Computed values

TaSnSe₄ (P3̄m1, trigonal) was studied in HSE06+D3(BJ) (remark: doubtful: it includes the strain energy of another functional's geometry), where its energy of formation equals -0.60 eV per atom.
Ta2CoNiSi2 (R-3m) was studied in AM05 (remark: doubtful: it includes the strain energy of another functional's geometry), where its energy of formation equals -0.12 eV per atom.
Within LDA, SrCaMgH₆ (P3m1, trigonal) is found to have an energy of formation of -0.58 eV per atom.
CuCrS₂ (copper chromium disulfide) (R3m, rhombohedral) was studied in MACE-MPA-0 (machine-learned potential), where its energy of formation equals -0.39 eV per atom.
Within PBEsol, Ba₂Pb₂As₂O (I4/mmm, tetragonal) is found to have an energy of formation of -0.95 eV per atom.
Zn₂Al₃GaTe₈ (C2, monoclinic) was studied in r2SCAN, where its energy of formation equals -0.55 eV per atom.
Ir₂RhAl₄ (R3̄m, rhombohedral) was studied in r2SCAN, where its energy of formation equals -0.98 eV per atom.
Within HSE06, Zr₃Co₃Zn₂Hg (Amm2, orthorhombic) (Pm atomic arrangement with 50% mixed pairs) (remark: doubtful: it includes the strain energy of another functional's geometry) is found to have an energy of formation of -0.29 eV per atom.
Within r2SCAN, Mg₂PbSnTe₄ (P2/m, monoclinic) is found to have an energy of formation of -0.66 eV per atom.
TaCo₂ (Fd3̄m, cubic) was studied in r2SCAN (remark: doubtful: it includes the strain energy of another functional's geometry), where its energy of formation equals -0.09 eV per atom.
Within rev-vdW-DF2, W₂VS₄Te₂ (P3m1, trigonal) is found to have an energy of formation of -0.67 eV per atom.
CuSe₂F (C222₁, orthorhombic) was studied in SevenNet-0 (machine-learned potential) (remark: doubtful: it relaxed to a cell whose proportions differ from the given one's by over 8%), where its energy of formation equals -0.61 eV per atom.
Within PBEsol, Cs2SH2Br4 (I4/mmm) is found to have an energy of formation of -0.66 eV per atom.
CaInI₃ (P2₁/m, monoclinic) was studied in HSE06 (remark: doubtful: it includes the strain energy of another functional's geometry), where its energy of formation equals -1.33 eV per atom.
Measurements on ScSb (Fm-3m) find a formation enthalpy of -1.161 eV/atom (298 K, direct synthesis calorimetry). ScSb (scandium antimonide) (P6₃/mmc, hexagonal) was studied in RPA@r2SCAN, where its energy of formation equals -1.07 eV per atom.
PbMnC₂O₆ (R3̄m, rhombohedral) was studied in PBEsol, where its energy of formation equals -1.41 eV per atom.
Sn4S2Se5Te (P3m1) was studied in HSE06+D3(BJ) (remark: doubtful: it includes the strain energy of another functional's geometry), where its energy of formation equals -0.41 eV per atom.
AgNi₂SbTe₄ (I4̄2m, tetragonal) was studied in PBEsol, where its energy of formation equals 0.00 eV per atom.
Within r2SCAN, PtPd₂Cu₉ (I4/mmm, tetragonal) (I4/mmm atomic arrangement with 56% mixed pairs) is found to have an energy of formation of -0.13 eV per atom.
HfPtS4 (P-3m1) was studied in r2SCAN+rVV10, where its energy of formation equals -1.20 eV per atom.
In4Al3PAs6 (R3m) was studied in LDA (remark: doubtful: it includes the strain energy of another functional's geometry), where its energy of formation equals -0.32 eV per atom.
CdWN₂ (P6₃/mmc, hexagonal) was studied in r2SCAN, where its energy of formation equals -0.18 eV per atom.
Within LDA, Au₂AgSn₆ (C2/m, monoclinic) (remark: doubtful: it includes the strain energy of another functional's geometry) is found to have an energy of formation of -0.04 eV per atom.
SnCdSeTe (R3m, rhombohedral) was studied in rVV10, where its energy of formation equals -0.37 eV per atom.